Calculated properties

compound & space group & case & method & theoretical band gap [eV] & observed \\
\hline
beta-GaSe & P6$_3$/mmc, #194 & 2D slab, 3 layers & HSE06@PBE & 2.00 & GaSe (P63/mmc): band gap 3.5 eV (film, doped, 1 layer, 77 K, scanning tunnelling spectroscopy) \\